Simulation summary

Formula, Symmetry, System, Theory, Remark, Result, lab value
Ir2CoNiSi2, "P3m1, #156", -, rev-vdW-DF2, doubtful: it includes the strain energy of another functional's geometry, enthalpy of formation -0.4 eV per atom, -
Al2VCr2N5, "R3m, #160", same cell size and shape as Hf2VCr2N5, DFT-r2SCAN, doubtful, calculated bandgap energy 0.0 eV, -
PdGa2F8, C2/m, at 1 GPa, r2SCAN+rVV10, -, mean atomic volume 11 Å3/atom, -
Na2HCl, "P4/mmm, #123", -, DFT-HSE06, -, mean atomic volume 20 Å3/atom, -
HfPd6Sn, P4/mmm, -, DFT-r2SCAN, -, electronic DOS in a window of about ±0.2 eV centered on the Fermi energy 0.185 states/eV per atom, -
Ti3Nb2V2N7, R3m, at 5 GPa, AM05, -, calculated bandgap energy 0.0 eV, -
Au2Sn3Pb, "Pn-3m, #224", -, HISS, -, lowest q = 0 optical phonon frequency ν_opt (minus sign if imaginary) 30.01 cm^-1, -
La2CoPt3Ge4, P-4m2, spins alternating (100) planes, DFT-r2SCAN, -, electronic DOS in a window of about ±0.4 eV centered on the Fermi energy 0.492 states/eV per atom; highest spin magnetic moment among all atomic sites 1.498 μ_B, -
Pb2SeS, P4/mmm, -0.75% biaxial strain in the (001) plane, MACE-MPA-0 (machine-learned potential), -, mean atomic volume 28 Å3/atom, -
Au2CdSiS4, Pmn21, -, WC, doubtful: it includes the strain energy of another functional's geometry, enthalpy of formation -0.3 eV per atom, -
RuCu2O2F4, C2/m, -, DFT-r2SCAN, -, enthalpy of formation -1.4 eV per atom, -
RbY2TlSe4, "P-6m2, #187", -, DFT (LDA), -, calculated bandgap energy 1.6 eV, -
Y2Ga2Se, "R-3m, #166", -, DFT-PBEsol, -, enthalpy of formation -1.2 eV per atom, -
Hf3PtS6Se2, "P3m1, #156", -, DFT-HSE06, -, calculated bandgap energy 1.2 eV, -
monoclinic arsenic telluride, -, -2.4% (100) biaxial strain, HSE06+D3, -, cell length a 14.69 Å; length of lattice vector b 3.896 Å; unit cell dimension c 9.703 Å; crystallographic density D_x 6.386 g/cm³; average nearest-neighbor distance ⟨d_NN⟩ 2.676 Å; d_min(Te–first shell) 2.625 Å, "As2Te3 (C2/m): a = 14.337, b = 4.015, c = 9.887 Å (powder diffraction, on the paper's own axes); unstrained As2Te3 (monoclinic, C2/m): density = 6.25 g/cm³"
Sn2MgO3, Pmn21, -1% biaxial strain in the (001) plane, DFT-HSE06, -, calculated smallest valence-to-conduction band gap at the same k-point 2.026 eV; m_h* (harmonic average over directions) 0.481 mₑ; median optical transition energy 4.711 eV, -